Compound	Space group	Case	Theory	Result	lab value
orthorhombic Sr5Fe5O14	Pmmm	-	r2SCAN meta-GGA	density 5.49 g/cc; E_compound − E_competing phases 17 meV atom⁻¹; atomisation energy per atom 5.32 eV/atom; electronic density of states at the Fermi level N(EF) 0.11 per eV per atom	-
orthorhombic Hf6Zr3O	Cmc2_1	-	r2SCAN meta-GGA	V/N 21 A^3/atom	-
monoclinic Bi2In4S9	P2_1/m	-	HSE06+D3	V/N 22 A^3/atom	volume 23.40 Å³/atom (diffraction)
half-Heusler ScNiBi	F-43m	neutral nickel vacancy	r2SCAN meta-GGA	total magnetic moment difference (cell with one vacancy minus perfect cell) 0.00 μB	-
monoclinic Ba3Si2As4	C2/c	-	r2SCAN meta-GGA	V/N 31 A^3/atom	volume 30.00 Å³/atom (diffraction)
Cu2InBSe4	I-42m	-	r2SCANh	net magnetization 0.0 μ_B/atom	-
trigonal Mn6Co5Ga(10-13) surface	P3m1	-	r2SCAN meta-GGA	γ_surf 2.2 J/m2	-
ZnSc2S4	Fd-3m	(100) surface	r2SCAN+rVV10	γ_surf 0.8 J/m2	-